Computed values

## VF₄ in I4₁md, No. 109
r2SCAN+U results
cell volume per atom: 12 A^3/atom
experiment: VF4 (P21/c): volume 12.83 Å³/atom (diffraction)

## BeCrN₂ in P6₃mc, No. 186
r2SCAN results
rigidity modulus: 197 GPa
modulus of elasticity: 484 GPa